First-principles data

RaNbO3 (space group No. 221) by hybrid DFT (HSE06) => calculated E_gap 0.0 eV
Sb4SeS5 (space group Pmn21) by r²SCAN+rVV10 => calculated E_gap 1.3 eV
GeO2 (space group Pa-3) by hybrid DFT (HSE06) => calculated E_gap 3.1 eV; vs expt.: GeO2 (rutile, P42/mnm): band gap 4.6 eV
Ba6Cu3Sn3SbTe16 (space group No. 161) by hybrid DFT (HSE06) => calculated E_gap 0.9 eV
Hf2TeO6 (space group P21/c), start: r²SCAN by GW (G0W0@r²SCAN) => calculated E_gap 5.0 eV
KVWO6 (space group No. 9) by DD-r²SCANH with spin-orbit coupling => calculated E_gap 4.5 eV
YTaNb2O6 (space group C2221) by hybrid DFT (HSE06) => calculated E_gap 2.3 eV
Ca9Pd (space group No. 63) by DFT (r2SCAN) => calculated E_gap 0.0 eV
RuBe3AlB (space group No. 160) by r²SCAN+rVV10 => calculated E_gap 0.7 eV
CaSnO3 (space group Pnma) by an optimally tuned hybrid with spin-orbit coupling => calculated E_gap 5.0 eV; vs expt.: band gap 4.6 eV (powder, diffuse reflectance)
SrTeO3 (space group No. 60) by hybrid DFT (HSE06) => calculated E_gap 4.6 eV
Hg2TaNbO6 (space group Ima2) by DFT (r2SCAN) => calculated E_gap 3.2 eV